Zr6SiAs2 (P-62m), on the lattice of Zr6SiSb2 / HSE06 / computed band gap 0.00 eV
Fe3PtNi2 (P3m1), on the lattice of Ru3PtNi2 / LDA / computed band gap 0.00 eV
Ba4PTe2Br (I4/mmm) / PBEsol0 / computed band gap 2.15 eV
TiAgPtAl (I-4m2) / PBEsol / computed band gap 0.00 eV
ordered AlSb0.25As0.75 (Amm2) / HSE06@PBE / computed band gap 1.39 eV
InAuAs2 (C2/m) / PBEsol / computed band gap 0.00 eV
PdAg2Cu3Sn6 (P3m1), +2% uniaxial strain along [0001], other dimensions held / r2SCAN / computed band gap 0.00 eV
AuCo2InSn4 (P-3m1) / HSE06 / computed band gap 0.00 eV
BiAs2InSe2Te4 (Pm), -3% biaxial strain in the (001) plane / sX-LDA (remark: doubtful: the gap is so narrow that the bands may be crossed or inverted) / computed band gap 0.13 eV
TlPbGeO3F (P-6m2), at 5 GPa / AM05 / computed band gap 2.15 eV
CoV (Pm-3m), -0.5% uniaxial strain along [110] / PBEsol+SOC / computed band gap 0.00 eV
ordered GaTe0.5Se0.5 (P63mc), +1.6% biaxial strain in the (0001) plane, other dimensions held / rev-vdW-DF2 / computed band gap 0.28 eV; vs measured: GaTe0.5Se0.5 (alloy, monoclinic, C2/m): band gap 1.8 eV (nanostructure, photoluminescence)
scrutinyite-type SnO2, +1.2% uniaxial strain along [001] / HSEsol / computed band gap 2.99 eV; vs measured: SnO2 (Pbcn): band gap 3.74 eV (film, optical transmission)
CsIF6 (R-3m) / HSE06 (remark: doubtful: two programs disagree under PBEsol) / computed band gap 5.29 eV
La2AsBi (P4/mmm) / HSE06 / computed band gap 0.00 eV
Ti5Nb4Ir (P4/mmm) / r2SCAN / computed band gap 0.00 eV
Ca2PdCuP2 (P-6m2), +2% biaxial strain in the (0001) plane, other dimensions held / r2SCAN / computed band gap 0.00 eV
BaPb5ZrO8 (Immm) / r2SCAN0 / computed band gap 2.56 eV
LaAuO2 (Pnnm), +1% biaxial strain in the (010) plane / r2SCAN / computed band gap 2.69 eV
SrMoS4 (I41/amd) / HSE06 / computed band gap 1.84 eV
Nb2Ti3Cu4 (P-3m1) / TASK / computed band gap 0.00 eV
UCo2Si2 (Fmmm), +1% biaxial strain in the (001) plane / r2SCAN / computed band gap 0.00 eV
Li5PO (P4/mmm) / WC / computed band gap 0.40 eV
Co2S3 (R-3c) / AM05 / computed band gap 0.00 eV